Calculated properties

Formula; Symmetry; Method; Result; observed
Lu₂Zr₂O₇ (lutetium zirconium oxide); C2/m, #12; HSE06; theoretical E_g (direct) 5.89 eV; -
K₂In₄O₇ (potassium indium oxide); P3̄1m, #162; HSE06; "theoretical E_g (direct) 3.01 eV; theoretical SOC-corrected band gap 2.97 eV"; -
barium metaniobate; Pbam, #55; HSE06; "theoretical E_g (direct) 4.63 eV; theoretical SOC-corrected band gap 4.08 eV"; BaNb2O6 (C2221): band gap = 3.84 eV (powder, diffuse reflectance), band gap = 3.77 eV (powder, diffuse reflectance)
Lu4Al2O9; P21/c; HSE06; theoretical E_g (direct) 5.79 eV; -
stannite Cu2ZnGeS4; I-42m; HSE06; "theoretical E_g (direct) 1.70 eV; density 4.32 g/cm³; ΔE vs. competing phases 6 meV per atom"; band gap = 2.25 eV (stannite, 300 K, direct), density = 4.354 g/cm³ (stannite, 300 K, X-ray)
As1 P1 Pt1; P2₁3, #198; HSE06; theoretical E_g (direct) 1.79 eV; -
Mg₂HgTe₃ (magnesium mercury telluride); Cc, #9; HSE06; "theoretical E_g (direct) 2.07 eV; theoretical SOC-corrected band gap 1.79 eV"; -
Cd2 Se3 Te1 Zn2; C2, #5; HSE06; "theoretical E_g (direct) 1.70 eV; density 5.47 g/cm³; ΔE vs. competing phases 27 meV per atom"; -
As3 Mg2 P1 Pb2; C2, #5; HSE06; theoretical E_g (direct) 0.60 eV; -
Lu2ZrO5; Cmcm; HSE06; "theoretical E_g (direct) 5.97 eV; theoretical SOC-corrected band gap 5.78 eV"; -
silver tantalate; C2/m, #12; HSE06; "theoretical E_g (direct) 3.26 eV; theoretical SOC-corrected band gap 3.21 eV"; -
3R-silver gallium oxide; -; HSE06; "theoretical E_g (direct) 3.39 eV; theoretical SOC-corrected band gap 1.99 eV"; "band gap = 2.5 eV (3-layer polytype, powder, diffuse reflectance); AgGaO2 (β, Pna21): band gap = 2.1 eV"